Calculated properties

Q: What does DFT-HSE06 give for cristobalite-type boron arsenate (temperature: 300)?
A: The lattice thermal conductivity in its best direction at 300 K by the Boltzmann equation in HSE06 is 45.64 W/(m K), the mean lattice thermal conductivity with one isotope of each element at 300 K by the Boltzmann equation in HSE06 is 42.43 W/(m K), the share of the heat-carrying phonons' scattering that is by four-phonon collisions at 300 K by the Boltzmann equation in HSE06 is 13.0 %, the free path beyond which half of the heat is carried at 300 K by the Boltzmann equation in HSE06 is 82.1 nm, the lattice thermal conductivity along a at 300 K by the Boltzmann equation in HSE06 is 45.64 W/(m K) and the lattice thermal conductivity along b at 300 K by the Boltzmann equation in HSE06 is 45.64 W/(m K).

Q: What does DFT-r2SCAN give for Mo1 Nb2 Se6 V1 (P6_3/mcm)?
A: The density is 6.50 g/cm³ and the cohesive energy is 4.79 eV/atom.

Experimentally, BiVO4 (C2/c) has a thermal conductivity of 1.74 W/(m K) (polycrystal, 96% dense, 295 K, laser flash diffusivity with DSC heat capacity).
Q: What does Boltzmann equation in r²SCAN give for zircon-type bismuth vanadium tetraoxide?
A: The share of the lattice thermal conductivity that is tunnelling between modes at 300 K by the Boltzmann equation in r2SCAN is 23.21 %, the ratio of the best direction's lattice thermal conductivity to the worst's at 300 K by the Boltzmann equation in r2SCAN is 1.56, the lattice thermal conductivity in its worst direction at 300 K by the Boltzmann equation in r2SCAN is 1.60 W/(m K), the mean width of the phonons, as a share of their frequency, at 300 K by the Boltzmann equation in r2SCAN is 6.48 % and the mean lattice thermal conductivity in r2SCAN at 300 K is 1.9 W/(m K).

Q: What does HSE06 with spin-orbit coupling where it matters, averaged at 300 K give for As1 In1 Li1 P1 Zn1 (Pmm2)?
A: The mean hole mass in HSE06 is 0.25 mₑ.